[PBEsol, at 300 K with vibrations, on the crystal relaxed again in that] KI (space group Fm-3m): average volume per atom = 44.7 Å^3/atom; vs observed: volume 44.09 Å³/atom (diffraction)
[DFT (r2SCAN)] ScSI (space group No. 59): average volume per atom = 31.1 Å^3/atom
[HSEsol] Heusler Ni2NbGa (space group No. 225): average volume per atom = 12.7 Å^3/atom
[PET-OMat (a learned potential that was trained on PBE), at its own relaxed structure and not DFT's] TaMn2 (space group P63/mmc): average volume per atom = 13.1 Å^3/atom; vs observed: volume 13.26 Å³/atom (diffraction)